First-principles data

Crystal & Space group & Case & expt. & Theory & Remark & Atomic volume [Å^3/atom] \\
\hline
hexagonal Li3Sb & P63/mmc & - & volume 19.88 Å³/atom (diffraction) & GAM & - & 21.0 \\
IrPdGeSi & Pmn2₁ & - & - & HSE06 & - & 14.9 \\
Y₂Zn₆Ga & P-3m1 & - & - & PBEsol & - & 17.3 \\
In3Al2P2Sb3 & R3m & - & - & r2SCAN & - & 28.9 \\
Zn₂Al₃InO₈ & R-3m & - & - & r2SCAN+D3(BJ)-ATM & - & 10.2 \\
BaAgGa & P4/nmm & - & - & HSEsol & - & 28.3 \\
LaGa6Pd & P4/mmm & - & - & HISS & - & 18.9 \\
In2Ga2AsP3 & R3m & at 1 GPa & - & WC & - & 23.7 \\
InGa2AlP2As2 & Cm & - & - & HSE06 & - & 22.9 \\
Sr₂BaBN₃ & P4/mmm & - & - & MACE-MPA-0 (machine-learned potential) & - & 19.2 \\
Co₄Nb₃V & I4/mmm & - & - & PBEsol & - & 13.0 \\
Pb₂Zn₂S₃Te & R3m & - & - & r2SCAN & - & 27.9 \\
Sc₄Zn₃CdSn₄ & Imm2 & - & - & r2SCAN+D3(BJ) & - & 20.0 \\
In4AlN5 & R3m & - & - & r2SCAN & - & 14.5 \\
CdZn5Se6 & P-4m2 & - & - & PET-OMat-S (machine-learned potential) & - & 24.6 \\
CdZr2N & R-3m & - & - & PET-OMat-S (machine-learned potential) & - & 17.7 \\
PbSi₇ & Cm & - & - & HSE06 & - & 22.0 \\
Ga₂AlP₃ & I-4m2 & - & - & GFN1-xTB (tight binding) & - & 22.1 \\
LaLuV2O8 & I-4m2 & - & - & r2SCAN & - & 14.0 \\
Cu2ZnSiSe2Te2 & Fmm2 & -2% uniaxial strain along [001] & - & PET-OMAD-S (machine-learned potential) & - & 23.3 \\
CdHg3SeS2Te & Cm & - & - & Stillinger-Weber (force field) & - & 27.8 \\
YNi₂Al₃ & P6/mmm & - & - & MACE-MPA-0 (machine-learned potential) & - & 15.9 \\
HfPtO4 & I41md & - & - & MS-B86bl & - & 11.9 \\
BaBi & P-62m & - & - & PBEsol & - & 43.9 \\
NaN₃ & R-3m & initial symmetry R3m & - & optPBE-vdW & - & 14.7 \\
Ti₃Ga & I4/mmm & - & Ti3Ga (P63/mmc): volume 16.54 Å³/atom (diffraction) & HSE06 & - & 16.2 \\
GaAl₂N₃ & I-4m2 & biaxially strained by -2% in the (001) plane & - & PET-OMat-S+D3(BJ) (machine-learned potential) & - & 10.6 \\
CdZnSe₂ & Pmn2₁ & - & - & Stillinger-Weber (force field) & - & 25.1 \\
Ta5Ru3 & Cmmm & - & - & SCAN+rVV10 & - & 15.8 \\
HfNbSn & I4/mmm & - & - & r2SCAN+SOC & - & 20.9 \\
Sc₂Mn₂Ni₃Rh & Fmmm & - & - & SevenNet-0 (machine-learned potential) & doubtful: it relaxed to a cell whose proportions differ from the given one's by over 8% & 14.5 \\
Al₂In₂N₂PAs & Pmm2 & biaxially strained by +1% in the (100) plane & - & HSE06 & - & 17.9 \\